compound & space group & case & observed & method & result \\
\hline
SnSr$_3$Te$_4$ & Pmm2 & - & - & mBJ & conduction-band effective mass 0.44 m_0 \\
tetragonal InTe & I4/mcm & (100) in-plane biaxial strain of -2.4% & unstrained InTe (tetragonal TlSe-type, I4/mcm): band gap 0.4 eV (77 K, scanning tunnelling spectroscopy) & HSE06 hybrid DFT & calculated E$_{gap}$ 0.2 eV \\
COS & R3m & at p = 1 GPa & - & HSE06+D3 & volume per atom 20 A^3/atom \\
Mg$_2$Pd$_9$Sc & R$\bar{3}$m & - & - & r2SCAN meta-GGA & lattice parameter along the a axis 5.164 Å; unit-cell edge length c 26.45 Å; density ρ 8.575 g/cc; average nearest-neighbor distance 2.695 Å; shortest bond length from Sc to its first coordination sphere 2.981 Å; longest Sc–X distance (X = first-shell neighbor) 2.981 Å \\
C$_5$MoSn$_4$ & P3m1 & - & - & r2SCAN meta-GGA & volume per atom 15 A^3/atom \\
fluorite-type PtSn$_2$ & - & (111) in-plane biaxial strain of -1.5% & unstrained PtSn2 (Fm-3m): volume 22.25 Å³/atom (diffraction) & r2SCAN meta-GGA & volume per atom 22 A^3/atom \\
Hf$_2$S$_4$Se$_2$Sn & P3m1 & at p = 2 GPa & - & GLLB-SC & calculated E$_{gap}$ 1.2 eV \\
AsB$_4$P$_3$ & I$\bar{4}$2m & -3% [001] uniaxial strain & - & GLLB-SC & calculated E$_{gap}$ 1.0 eV \\
Ir$_5$MoV$_4$ & P4/mmm & - & - & MACE-MPA-0 (machine-learned potential) & formation energy from the elements -0.5 eV atom⁻¹ \\
Pb3Zn2S2Te3 & Imm2 & - & - & r2SCAN meta-GGA & volume per atom 34 A^3/atom \\
rhombohedral BiFeO$_3$ & - & under +1.8% shear between [1$\bar{1}$00] and [11$\bar{2}$0] & BiFeO3 (perovskite): saturation moment per atom 0.01 μB (in a saturating field, 5 K, weak ferromagnetism of canted antiferromagnet, epitaxial film, SQUID magnetometry) & r2SCAN+rVV10 & magnetic moment per atom 0.0 μB per atom \\
Mn2CoPd9 & P4/mmm & - & - & PET-OMat-S (machine-learned potential) & C$_{44}$ 82.94 GPa; ν$_H$ 0.332; longitudinal sound velocity v$_l$ (polycrystalline) 4.566 km/s; transverse elastic wave velocity in the polycrystal 2.292 km/s; Debye temperature from elastic constants 311.3 K \\